First-principles data

PET-OMat-S (machine-learned potential) run on Ge₃Si₃N₈ (space group R3, no. 146) finished: cell volume per atom = 11 Å3/atom
r2SCAN run on Sn₃SiO (space group Cmcm, no. 63) finished: E_form = 0.0 eV/atom
PBEsol run on Nb₂TiTa₂C₅ (space group R3m, no. 160) finished: cell volume per atom = 11 Å3/atom
AM05 run on Pt5Al6 (space group Immm) (remark: doubtful: it includes the strain energy of another functional's geometry) finished: E_form = -0.9 eV/atom
HSE06+D3 run on hafnium trisulfide (HfS₃) (space group P2₁/m, no. 11), uniaxial strain ∥ [010]: +1% finished: calculated band gap = 2.0 eV; vs observed: unstrained HfS3 (ZrSe3 type, P21/m): optical gap 2.8 eV (optical absorption)
r2SCAN+D3(BJ) run on C₁₀H₁₀F₆IN₂P (space group C2/m, no. 12) finished: length of lattice vector a = 13.63 Å, unit-cell parameter b = 6.578 Å, length of lattice vector c = 8.161 Å, crystal density = 2.026 g/cm³, mean nearest-neighbour distance = 1.263 Å, β angle of the conventional unit cell = 105.6 degrees; vs observed: a = 13.683, b = 6.749, c = 8.405 Å (single crystal, 170 K, single-crystal X-ray diffraction, on the paper's own axes)
PBEsol run on LaAlSiO (space group P63mc) finished: electron effective mass m* = 0.28 mₑ
PBEsol run on Cs₆O₂ClBr (space group Cmmm, no. 65), fixed Rb₆O₂ClBr cell finished: bulk modulus B0 = 33 GPa
PBEsol run on Sr₄Zr₃O₁₀ (space group I4/mmm, no. 139), uniaxial strain ∥ [100]: +1% finished: electron effective mass m* = 0.51 mₑ
r2SCAN run on HfSnPtTe₆ (space group Cm, no. 8) finished: average distance from the Hf site to its 6 nearest neighbors = 2.899 Å
r2SCAN run on NaRuO₃ (space group R3̄m, no. 166) finished: cell volume per atom = 13 Å3/atom
SCAN run on La₂YIn₃Te₆ (space group C2/m, no. 12) finished: hole eff. mass (directional harmonic avg.) = 0.208 mₑ
HSE12 run on MnCoZn₄ (space group Immm, no. 71) finished: total magnetic moment per atom = 1.0 μ_B/atom
PET-OMAD-S (machine-learned potential) run on SnGe₄Si (space group P3m1, no. 156) finished: cell volume per atom = 24 Å3/atom
rVV10 run on Li₄H₁₆As₃PC₄O₁₂ (space group P1, no. 1) (remark: doubtful: the cell isn't fully relaxed) finished: cell volume per atom = 10 Å3/atom
AM05 run on CaPt₂ZnGa (space group P4/nmm, no. 129) finished: E_form = -0.8 eV/atom
PBEsol run on AgF₂H (space group R3̄m, no. 166), under biaxial strain of +2% in the (0001) plane, other dimensions fixed (remark: doubtful) finished: hole eff. mass (directional harmonic avg.) = 4.993 mₑ
HSE06 run on dolomite CaMgC₂O₆, uniaxial strain ∥ [112̄0]: +1.6% finished: electron effective mass m* = 1.58 mₑ
GFN1-xTB (tight binding) run on Ga₂Al₂P₃Sb (space group Cm, no. 8) finished: θD from the mean sound velocity = 355.1 K
r2SCAN+D3(BJ)-ATM run on C₁₈H₈N₄O₂ (space group C2/m, no. 12) (remark: doubtful) finished: electron effective mass m* = 1.48 mₑ
PBEsol+DMFT run on C11b Cr₂Al, uniaxial strain ∥ [001]: +1% finished: calculated band gap = 0.0 eV
r2SCAN run on V₃SnO₈ (space group P2, no. 3) finished: D(E) averaged from about 0.4 eV below to about 0.4 eV above EF = 0.269 states/eV per atom, electron spin polarization in an energy window around EF = 99.75 %, highest spin magnetic moment among all atomic sites = 1.165 Bohr magnetons
mTASK run on C₁₁H₁₅CuCl₂N₂O₂ (space group P1, no. 1), P = 2 GPa (remark: doubtful) finished: electron effective mass m* = 5.22 mₑ
PET-OMat-S (machine-learned potential) run on TiFe₃Al₂ (space group P4/mmm, no. 123) (remark: without LO-TO splitting) finished: highest optical phonon frequency at Γ = 337 1/cm